Simulation summary

Q: What does PBEsol give for CoTa5 (Cmmm, orthorhombic)?
A: The net magnetization is 0.09 Bohr magnetons per atom.

Task: estimate the r2SCAN result for CuGe2MnY (I-4m2, tetragonal) (-1.5% uniaxial strain along [110]).
Answer: net magnetization 0.74 Bohr magnetons per atom

Task: estimate the r2SCAN result for Heusler Co2FeIn (Fm-3m, cubic).
Answer: net magnetization 1.38 Bohr magnetons per atom

Task: estimate the r2SCAN result for L12 MnNi3 (Pm-3m, cubic) (+2% uniaxial strain along [110]).
Answer: net magnetization 1.39 Bohr magnetons per atom
Experimentally, unstrained MnNi3 (Cu3Au type, Pm-3m) has a saturation moment per atom of 1.1 μB (0 K, ordered).

Q: What does HSE12 give for CoPt2Ni (P2/m) (+2.4% biaxial strain in the (001) plane)?
A: The net magnetization is 0.90 Bohr magnetons per atom.

Task: estimate the r2SCAN result for Al2CuPdZr2 (C2/m, monoclinic) (remark: doubtful: two programs disagree under PBEsol).
Answer: net magnetization 0.34 Bohr magnetons per atom

Q: What does HSE06 give for GdVO4 (I41/a)?
A: The net magnetization is 1.17 Bohr magnetons per atom.

Q: What does r2SCAN give for CdMnTe2 (Pmm2, orthorhombic) (remark: not the ground state)?
A: The net magnetization is 1.25 Bohr magnetons per atom.

Q: What does WC give for CoW (Pm-3m, cubic) (remark: not the ground state)?
A: The net magnetization is 0.85 Bohr magnetons per atom.

Q: What does r2SCAN+SOC give for CaMn2P2 (P-3m1, trigonal) (+1.5% uniaxial strain along [0001], other dimensions held)?
A: The net magnetization is 1.26 Bohr magnetons per atom.

Q: What does r2SCAN+rVV10 give for Ta2Fe3Mn (R-3m)?
A: The net magnetization is 1.24 Bohr magnetons per atom.

Task: estimate the SOGGA result for L12 Ni3Co (Pm-3m) (+0.8% biaxial strain in the (001) plane).
Answer: net magnetization 0.90 Bohr magnetons per atom
As measured, unstrained Ni3Co (Fm-3m) has a saturation moment per atom of 0.9 μB (extrapolated to 0 K and infinite field, magnetic induction).

Q: What does WC give for Mn5Si (R32, rhombohedral)?
A: The net magnetization is 0.21 Bohr magnetons per atom.

Task: estimate the LDA result for CsVS2 (C2/c) (on the lattice of CsVSe2).
Answer: net magnetization 0.17 Bohr magnetons per atom

Q: What does r2SCAN give for FeIr2Rh (I-4m2, tetragonal)?
A: The net magnetization is 0.91 Bohr magnetons per atom.

Q: What does PBEsol give for CmNi2 (Fd-3m)?
A: The net magnetization is 0.00 Bohr magnetons per atom.

Task: estimate the HSE06 result for D03 Fe3Si (-1.2% uniaxial strain along [110]).
Answer: net magnetization 2.04 Bohr magnetons per atom
Experimentally, unstrained Fe3Si (D0_3, Fm-3m) has a saturation moment per atom of 1.15 μB (polycrystal, 300 K, MPMS magnetometry).

Task: estimate the PBEsol result for AlFeMo (P-3m1, trigonal) (remark: not the ground state).
Answer: net magnetization 0.55 Bohr magnetons per atom

Q: What does r2SCAN+rVV10 give for L12 Co3Pt?
A: The net magnetization is 1.58 Bohr magnetons per atom.

Q: What does rSCAN give for FeV (Pm-3m, cubic) (-3% biaxial strain in the (001) plane, other dimensions held) (remark: doubtful)?
A: The net magnetization is 0.42 Bohr magnetons per atom.
In the lab, unstrained FeV (CuZn type, Pm-3m) shows a saturation moment per atom of 0.49 μB (0 K, ordered state).

Task: estimate the PBEsol result for CaFeOS (Cmc21, orthorhombic) (on the lattice of CaCoOS).
Answer: net magnetization 0.00 Bohr magnetons per atom

Task: estimate the v2-sregTM result for Ba2O6RuZn (Fm-3m, cubic) (remark: not the ground state).
Answer: net magnetization 0.20 Bohr magnetons per atom

Task: estimate the PBEsol result for CoFeMoPb (F-43m, cubic) (on the lattice of CrFeCoPb).
Answer: net magnetization 0.72 Bohr magnetons per atom

Task: estimate the LDA result for CoGeMn2 (F-43m, cubic) (+1.5% shear strain between [110] and [001]) (remark: doubtful).
Answer: net magnetization 0.76 Bohr magnetons per atom
When unstrained CoGeMn2 (F-43m) is measured, the saturation moment per atom is 0.7475 μB (polycrystal, 5 K, SQUID).

Q: What does r2SCAN give for Co6LuMgTi4 (I4/mmm, tetragonal) (remark: doubtful)?
A: The net magnetization is 0.26 Bohr magnetons per atom.

Q: What does BEEF-vdW give for triclinic CuO4W (remark: not the ground state)?
A: The net magnetization is 0.17 Bohr magnetons per atom.

Q: What does r2SCAN give for CoGe3Ni2 (P4/mmm, tetragonal)?
A: The net magnetization is 0.17 Bohr magnetons per atom.

Task: estimate the r2SCAN+rVV10 result for Fe7Ga (I4/mmm, tetragonal) (+1.5% biaxial strain in the (110) plane).
Answer: net magnetization 2.24 Bohr magnetons per atom

Q: What does r2SCAN give for hexagonal Gd2O3 (P-3m1) (-2.4% biaxial strain in the (10-10) plane)?
A: The net magnetization is 2.80 Bohr magnetons per atom.

Q: What does HSE06 give for VCu4 (C2/m) (remark: not the ground state)?
A: The net magnetization is 0.00 Bohr magnetons per atom.

Q: What does r2SCAN+SOC give for L12 CoPt3 (-1.5% biaxial strain in the (001) plane) (remark: doubtful: the run may have ended in a false, metastable or unconverged electronic or spin state)?
A: The net magnetization is 0.79 Bohr magnetons per atom.
When unstrained Co0.25Pt0.75 (Pm-3m) is measured, the saturation moment per atom is 0.61 μB.

Q: What does r2SCAN+D3(BJ) give for Br6MgV2 (C2/m, monoclinic) (on the lattice of MgV2Cl6)?
A: The net magnetization is 0.67 Bohr magnetons per atom.